Computed values

formula & symmetry & case & functional & remark & result & experimental value \\
\hline
β-Si$_{3}$N$_{4}$ & - & -1.5% uniaxial strain along [0001] & DFT-PBEsol & - & volume 10.5 A^3/atom & unstrained Si3N4 (P63/m): volume 10.39 Å³/atom (150 K, diffraction) \\
S1 Se3 W2 & P-3m1, trigonal & - & DFT (LDA) & - & hole effective mass (harmonic mean over directions) 0.810 m₀ & - \\
Hf1 O6 Sr2 Ti1 & Amm2, orthorhombic & +3% biaxial strain in the (001) plane & PET-OMat-S+D3(BJ) (machine-learned potential) & - & volume 13.7 A^3/atom & - \\
Ga1 N4 Sc3 & R-3m, rhombohedral & - & r²SCAN+D3(BJ)-ATM & doubtful: it includes the strain energy of another functional's geometry & heat of formation -1.73 eV per atom & - \\
Ga2 Pt3 Sn2 & Cm, monoclinic & - & SevenNet-l3i5 (machine-learned potential) & - & heat of formation -0.51 eV per atom & - \\
Al1 B2 & P6/mmm, hexagonal & - & WC & - & density of states N(E) averaged over approximately E$_{F}$ ± 0.2 eV 0.125 states/eV per atom & - \\
As1 Ga2 P1 & Pmn2$_{1}$, orthorhombic & +1% biaxial strain in the (001) plane & HSE06@PBE & - & calculated bandgap 1.83 eV & unstrained GaP0.5As0.5 (alloy, F-43m): band gap 2.05 eV \\
rock-salt TiN & - & +0.75% uniaxial strain along [110] & PET-OMAD-S (machine-learned potential) & without LO-TO splitting & highest optical phonon frequency at Γ 538 1/cm & - \\